Calculated properties

NaRhS$_2$ (P$\bar{3}$m1, no. 164) by r²SCAN → single-crystal elastic constant C13 40.66 GPa, single-crystal elastic constant C33 102.3 GPa, single-crystal elastic constant C44 32.40 GPa, Poisson's ratio (Hill) 0.268, aggregate compressional wave velocity V$_P$ 5.424 km/s, isotropic aggregate V$_S$ 3.053 km/s
Ba$_2$Ag$_2$ZnO$_2$S$_2$ (I4/mmm, no. 139) by GGA-PBEsol → single-crystal elastic constant C13 50.93 GPa, single-crystal elastic constant C33 89.62 GPa, single-crystal elastic constant C44 42.69 GPa, Poisson's ratio (Hill) 0.280, aggregate compressional wave velocity V$_P$ 4.436 km/s, isotropic aggregate V$_S$ 2.452 km/s
La$_2$CI$_2$ (P$\bar{3}$m1, no. 164) by BEEF-vdW → single-crystal elastic constant C13 6.70 GPa, single-crystal elastic constant C33 23.32 GPa, single-crystal elastic constant C44 3.40 GPa, Poisson's ratio (Hill) 0.307
VGe$_2$ (I4/mmm, no. 139) by r²SCAN → single-crystal elastic constant C13 74.81 GPa, single-crystal elastic constant C33 294.5 GPa, single-crystal elastic constant C44 151.0 GPa, Poisson's ratio (Hill) 0.187, aggregate compressional wave velocity V$_P$ 6.293 km/s, isotropic aggregate V$_S$ 3.906 km/s
VRuPd$_2$ (P4/mmm, no. 123) by r²SCAN → single-crystal elastic constant C13 178.6 GPa, single-crystal elastic constant C33 365.2 GPa, single-crystal elastic constant C44 151.1 GPa, Poisson's ratio (Hill) 0.290, aggregate compressional wave velocity V$_P$ 6.098 km/s, isotropic aggregate V$_S$ 3.317 km/s
Sc4HfTaCo6 (I4/mmm) by GGA-PBEsol → single-crystal elastic constant C13 89.85 GPa, single-crystal elastic constant C33 214.9 GPa, single-crystal elastic constant C44 59.02 GPa, largest local magnetic moment (spin contribution) 0.594 Bohr magnetons, Poisson's ratio (Hill) 0.305, aggregate compressional wave velocity V$_P$ 5.128 km/s
Sc$_2$O$_2$Se (P$\bar{3}$m1, no. 164) by GGA-PBEsol → single-crystal elastic constant C13 88.79 GPa, single-crystal elastic constant C33 239.0 GPa, single-crystal elastic constant C44 89.98 GPa, Poisson's ratio (Hill) 0.269, aggregate compressional wave velocity V$_P$ 7.055 km/s, isotropic aggregate V$_S$ 3.967 km/s
Al2SeS (P-6m2) by DFT-LDA → single-crystal elastic constant C13 10.38 GPa, single-crystal elastic constant C33 36.81 GPa, single-crystal elastic constant C44 8.06 GPa, Poisson's ratio (Hill) 0.256
VSi2 (I4/mmm), on the lattice of VGe2 by HSE → single-crystal elastic constant C13 32.22 GPa, single-crystal elastic constant C33 230.9 GPa, single-crystal elastic constant C44 148.5 GPa, Poisson's ratio (Hill) 0.124, aggregate compressional wave velocity V$_P$ 7.476 km/s, isotropic aggregate V$_S$ 4.899 km/s [expt.: unstrained VSi2 (P6222): Poisson's ratio = 0.158 (single crystal, Hill average of measured single-crystal elastic constants), transverse speed of sound = 5.535 km/s (ultrasonic); unstrained VSi2 (P6422): longitudinal speed of sound = 8.76 km/s (by ultrasonic measurement)]
LaH$_2$Cl (R$\bar{3}$m, no. 166) by rev-vdW-DF2 → single-crystal elastic constant C13 10.15 GPa, single-crystal elastic constant C33 33.75 GPa, single-crystal elastic constant C44 9.17 GPa, Poisson's ratio (Hill) 0.251
InTe2 (P-3m1) by GGA-PBEsol → single-crystal elastic constant C13 43.48 GPa, single-crystal elastic constant C33 72.10 GPa, single-crystal elastic constant C44 18.67 GPa, Poisson's ratio (Hill) 0.357, aggregate compressional wave velocity V$_P$ 3.299 km/s, isotropic aggregate V$_S$ 1.554 km/s
PtCd$_3$ (I4/mmm, no. 139) by HSE → single-crystal elastic constant C13 86.42 GPa, single-crystal elastic constant C33 136.4 GPa, single-crystal elastic constant C44 46.87 GPa, Poisson's ratio (Hill) 0.365
Ca$_4$Mn$_4$P$_4$CN$_3$ (I4mm, no. 107) by GGA-PBEsol → single-crystal elastic constant C13 79.50 GPa, single-crystal elastic constant C33 267.0 GPa, single-crystal elastic constant C44 72.87 GPa, largest local magnetic moment (spin contribution) 1.277 Bohr magnetons, Poisson's ratio (Hill) 0.270, aggregate compressional wave velocity V$_P$ 7.220 km/s
BaGd$_2$Se$_3$ (P$\bar{3}$m1, no. 164), lattice fixed to that of BaLa$_2$Se$_3$ by GGA-PBEsol → single-crystal elastic constant C13 26.53 GPa, single-crystal elastic constant C33 71.74 GPa, single-crystal elastic constant C44 38.85 GPa, largest local magnetic moment (spin contribution) 6.783 Bohr magnetons, Poisson's ratio (Hill) 0.205, aggregate compressional wave velocity V$_P$ 3.497 km/s
Nb2VW (P4/mmm) by GGA-PBEsol → single-crystal elastic constant C13 165.3 GPa, single-crystal elastic constant C33 314.3 GPa, single-crystal elastic constant C44 23.45 GPa, Poisson's ratio (Hill) 0.414, aggregate compressional wave velocity V$_P$ 4.916 km/s, isotropic aggregate V$_S$ 1.879 km/s
Pt$_2$PdCo$_3$ (P3m1, no. 156) by r²SCAN → single-crystal elastic constant C13 134.8 GPa, single-crystal elastic constant C33 347.3 GPa, single-crystal elastic constant C44 57.59 GPa, largest local magnetic moment (spin contribution) 2.166 Bohr magnetons, Poisson's ratio (Hill) 0.326, aggregate compressional wave velocity V$_P$ 4.819 km/s
BaLiBi (P6$_3$/mmc, no. 194) by WC → single-crystal elastic constant C13 19.71 GPa, single-crystal elastic constant C33 40.45 GPa, single-crystal elastic constant C44 26.96 GPa, Poisson's ratio (Hill) 0.191, aggregate compressional wave velocity V$_P$ 3.203 km/s, isotropic aggregate V$_S$ 1.979 km/s
ordered Ga$_{0.2}$Al$_{0.8}$N (I4/m, no. 87) by GGA-PBEsol → single-crystal elastic constant C13 172.7 GPa, single-crystal elastic constant C33 429.8 GPa, single-crystal elastic constant C44 287.9 GPa, Poisson's ratio (Hill) 0.183, aggregate compressional wave velocity V$_P$ 10.51 km/s, isotropic aggregate V$_S$ 6.548 km/s
NiCo$_2$Al$_3$ (I4/mmm, no. 139) by GGA-PBEsol → single-crystal elastic constant C13 171.6 GPa, single-crystal elastic constant C33 208.3 GPa, single-crystal elastic constant C44 143.8 GPa, largest local magnetic moment (spin contribution) 0.277 Bohr magnetons, Poisson's ratio (Hill) 0.319, aggregate compressional wave velocity V$_P$ 6.755 km/s
CdGa2 (I4/mmm), on the lattice of InGa2 by HSE (remark: doubtful: it relaxed to a cell whose proportions differ from the given one's by over 8%) → single-crystal elastic constant C13 36.52 GPa, single-crystal elastic constant C33 60.22 GPa, single-crystal elastic constant C44 3.94 GPa, Poisson's ratio (Hill) 0.423, aggregate compressional wave velocity V$_P$ 2.551 km/s, isotropic aggregate V$_S$ 0.930 km/s
ordered Cs$_{0.5}$K$_{0.5}$CaP (P4mm, no. 99) by LDA+SOC → single-crystal elastic constant C13 19.74 GPa, single-crystal elastic constant C33 45.67 GPa, single-crystal elastic constant C44 2.79 GPa, Poisson's ratio (Hill) 0.352
Ta$_2$GaC (R$\bar{3}$m, no. 166) by HSE → single-crystal elastic constant C13 121.8 GPa, single-crystal elastic constant C33 303.6 GPa, single-crystal elastic constant C44 25.88 GPa, Poisson's ratio (Hill) 0.354, aggregate compressional wave velocity V$_P$ 4.610 km/s, isotropic aggregate V$_S$ 2.191 km/s
TiCo$_7$ (P$\bar{6}$m2, no. 187) by GGA-PBEsol (remark: doubtful) → single-crystal elastic constant C13 134.9 GPa, single-crystal elastic constant C33 416.8 GPa, single-crystal elastic constant C44 93.27 GPa, largest local magnetic moment (spin contribution) 1.452 Bohr magnetons, Poisson's ratio (Hill) 0.317, aggregate compressional wave velocity V$_P$ 6.340 km/s
NdSb$_2$O$_4$Cl (P4/mmm, no. 123) by GGA-PBEsol → single-crystal elastic constant C13 41.37 GPa, single-crystal elastic constant C33 101.7 GPa, single-crystal elastic constant C44 23.96 GPa, largest local magnetic moment (spin contribution) 2.784 Bohr magnetons, Poisson's ratio (Hill) 0.290, aggregate compressional wave velocity V$_P$ 4.660 km/s